DFT results

Task: estimate the r2SCAN meta-GGA result for Mg₂PbSeTe₂ (Imm2, No. 44) (+1% uniaxial deformation along [010]).
Answer: strain energy 0.246 meV per atom and tension-positive uniaxial stress 0.219 GPa

Q: What does DFT (PBE) give for cubic hafnia?
A: The length of lattice vector a is 5.092 Å, the density ρ is 10.59 g/cc, the average nearest-neighbour interatomic distance is 2.205 Å and the minimum pair distance r_min around Hf sites is 2.205 Å.
Experimentally, it has a = 5.12 Å (fluorite) and a density of 10.43 g/cm³ (cubic).

Q: What does WC give for Cu₃S₄ (Fd3̄m, No. 227)?
A: The mean density of states in a window of roughly ±0.4 eV centred on EF is 0.795 states/eV per atom.

Q: What does DFT (PBEsol) give for ordered Cd₀.₅Zn₀.₅SiO₃ (R3, No. 146) (+2% uniaxial deformation along [11̄00])?
A: The strain energy is 3.328 meV per atom and the tension-positive uniaxial stress is 5.686 GPa.

Q: What does DFT-LDA give for Sn4S2SeTe (Pm) (on the lattice of Ge4S2SeTe)?
A: The mean density of states in a window of roughly ±0.2 eV centred on EF is 0.089 states/eV per atom.

Task: estimate the DFT (PBEsol) result for ordered Al₀.₇₅In₀.₂₅N (I4/mmm, No. 139).
Answer: lowest q = 0 optical phonon frequency ν_opt (minus sign if imaginary) 191.7 cm⁻¹

Q: What does DFT (PBE) give for a two-dimensional (2D) nanosheet of GaIn₅Se₆ (under an in-plane biaxial strain of +2.4%)?
A: The average nearest-neighbour interatomic distance is 2.639 Å, the separation of the outermost nuclei along the surface normal is 5.185 Å, the shortest Se–neighbor distance in the first coordination shell is 2.535 Å and the first-shell Se bond distance (max.) is 2.717 Å.

Task: estimate the Tersoff (force field) result for orthorhombic tridymite (SiO2) (C2221) (-2% uniaxial strain along [001]).
Answer: average volume per atom 15.5 Å^3/atom
Experimentally, unstrained SiO2 (C2221) has a volume of 15.08 Å³/atom (diffraction).

Task: estimate the PET-OMat-S (machine-learned potential) result for CSi4 (C2/m).
Answer: elastic-constant Debye temperature TD 692.5 K

Task: estimate the AM05 result for BLuRu (P6̄2m, No. 189).
Answer: mean density of states in a window of roughly ±0.2 eV centred on EF 0.727 states/eV per atom

Q: What does GW (G₀W₀@PBE) give for ordered In₀.₂₅Al₀.₇₅As (P4̄m2, No. 115) (at the lattice parameters of GaAl₃As₄)?
A: The calculated minimum direct energy gap is 1.881 eV.

Q: What does rev-vdW-DF2 give for Pt₃SSe₇W (P3m1, No. 156)?
A: The mean density of states in a window of roughly ±0.4 eV centred on EF is 0.332 states/eV per atom.